rock-salt NaF(0 0 1) surface [Fm-3m, no. 225], 11.7 Å thick; DFT (PBEsol); IP: 6.72 eV
W₄SeS₇, sheet; DFT-LDA (remark: doubtful); IP: 5.95 eV
Ge2N2O [Cmc21], (010) surface, 11.7 Å film; DFT (PBE); IP: 6.63 eV
α-cristobalite GeO₂(0 0 1) surface, 9.0 Å thick; PBEsol+D3(BJ); IP: 8.03 eV
GeSiO₄(0 1 0) surface [Cmmm, no. 65], 15.3 Å thick; DFT (PBE); IP: 7.65 eV
indium gallium aluminum phosphide In₂Ga₂AlP₅ [R3m, no. 160], (11-20) facet, 4.0 Å thick; DFT (PBE); IP: 5.63 eV
aluminum indium gallium arsenide AlIn₂Ga₃As₆ [P31m, no. 157], (10-10) facet, 12.3 Å thick; PBEsol+D3(BJ); IP: 4.98 eV
alpha-LiGaO₂(11-20) surface [R-3m, no. 166], 4.4 Å thick; DFT (PBEsol); IP: 5.51 eV
Sr2HfZrO6 [I4/m], (100) surface, 8.7 Å film; DFT (PBE); IP: 5.85 eV
PbCl2-type CaF₂(0 0 1) surface, 10.4 Å thick; PBE0@PBE; IP: 9.92 eV; vs measured: CaF2 (Fm-3m): ionisation energy = 11.96 eV (printed as work function, counted from valence band top)
yttrium aluminum oxide YAlO₃ [R-3c, no. 167], (11-20) facet, 10.5 Å thick; DFT (PBEsol); IP: 6.58 eV
BN [P-6m2, no. 187], sheet, layer count 1; HSE06@PBE; IP: 6.63 eV
Zn₅S₄Se(1 0 0) surface [Imm2, no. 44], 3.8 Å thick; PBE0@PBE; IP: 7.25 eV
GeCrTe3, Al substituting for Cr in a sheet, 1 in 6; DFT (PBEsol) (remark: doubtful); IP: 4.99 eV
stishovite (SiO2) [P42/mnm], (100) surface, 19.0 Å film; r2SCAN meta-GGA; IP: 8.84 eV; vs measured: SiO2 (amorphous): ionisation energy = 9.4 eV
indium aluminum selenide InAlSe₂, sheet; HSE06@PBE (remark: doubtful); IP: 6.66 eV
SnGeSe₂(11-20) surface [R3m, no. 160], 4.1 Å thick; HSE06@PBE; IP: 5.27 eV
rutile-type ZnF₂(1 1 0) surface, 13.3 Å thick; DFT (PBE); IP: 8.15 eV
β-PbF₂(1 1 1) surface, 6.9 Å thick; HSE06 hybrid DFT; IP: 7.62 eV
rock-salt PbS(0 0 1) surface, 11.7 Å thick; HSE06@PBE; IP: 4.56 eV; vs measured: PbS (Fm-3m): ionisation energy = 5 eV (photoemission threshold)
As [Cmce], sheet, 3 layers; r2SCAN+D3(BJ); IP: 4.53 eV
WSeTe, sheet; r2SCAN meta-GGA (remark: doubtful); IP: 5.50 eV
tetragonal SrTiO₃(1 0 0) surface [I4/mcm, no. 140], 11.1 Å thick; r2SCAN meta-GGA; IP: 6.48 eV; vs measured: SrTiO3 (cubic perovskite, Pm-3m): ionisation energy = 7.5 eV ((001) face, photoelectron spectroscopy)
AgP₂BiSe₆ [R-3, no. 148], sheet, 2 monolayers; r2SCAN+rVV10; IP: 5.74 eV